First-principles data

Task: estimate the WC result for AgAlTe2 [I-42d].
Answer: cell volume per atom 30.1 Å³/atom
When it is measured, the volume is 29.31 Å³/atom (diffraction).

Task: estimate the SevenNet-l3i5 (machine-learned potential) result for Be₃FeCoZn₃ [P4̄m2].
Answer: cell volume per atom 11.0 Å³/atom

Q: What does PBE+D3(BJ) give for Ca₃MgCl₈ [C2/m]?
A: The cell volume per atom is 26.2 Å³/atom.

Q: What does DFT-PBEsol give for fcc iridium [Fm3̄m]?
A: The cell volume per atom is 14.1 Å³/atom.
Measurements on it find a volume of 14.15 Å³/atom (diffraction).

Q: What does DFT-PBE give for ordered Ba₀.₅Sr₀.₅Hf₀.₅Zr₀.₅O₃ [Pmmm]?
A: The cell volume per atom is 14.7 Å³/atom.

Task: estimate the PET-MAD-S 1.6+D3(BJ) (machine-learned potential) result for BiSbSeTe2 [Pm].
Answer: cell volume per atom 32.1 Å³/atom

Q: What does DFT-PBEsol give for MnCoPdNi [Pmm2]?
A: The cell volume per atom is 12.2 Å³/atom.

Task: estimate the DFT-PBEsol result for V₂N₃ [P3̄m1].
Answer: cell volume per atom 8.3 Å³/atom

Task: estimate the DFT-PBE result for AlAsO4 [P3121].
Answer: cell volume per atom 14.6 Å³/atom
In experiments on AlAsO4 (P3121), the volume is 13.66 Å³/atom (diffraction).

Task: estimate the PBE+D3(BJ) result for zinc-blende aluminum monophosphide [F4̄3m].
Answer: cell volume per atom 20.4 Å³/atom

Task: estimate the PET-OMat-S (machine-learned potential) result for ZnAs (zinc monoarsenide) [Pbca].
Answer: cell volume per atom 20.1 Å³/atom
Experiment gives ZnAs (Pbca) a volume of 19.49 Å³/atom (300 K, diffraction).

Task: estimate the RPBE result for CdCoF₄ [Cmmm].
Answer: cell volume per atom 14.7 Å³/atom